{"formula": "Ba2BiInS5", "sg": "Cmc2_1", "case": "structure from r2SCAN with the rVV10 vdW correction", "xc": "CAM-B3LYP", "theoretical lowest direct bandgap [eV]": 5.35}
{"formula": "NdAlO3", "sg": "R-3c", "xc": "r2SCAN0", "remark": "4f levels left out", "theoretical band gap Eg [eV]": 6.85}
{"formula": "OsSe2", "sg": "Pa-3", "xc": "vdW-DF2", "E_form [eV per atom]": -0.08, "lab value": "formation enthalpy -120.1 kJ/mol (cubic, 298 K)"}
{"formula": "AlLiO6Si2", "sg": "C2/c", "xc": "SCAN", "V/N [Å3/atom]": 9.7, "lab value": "volume 9.71 Å³/atom (293 K, diffraction)"}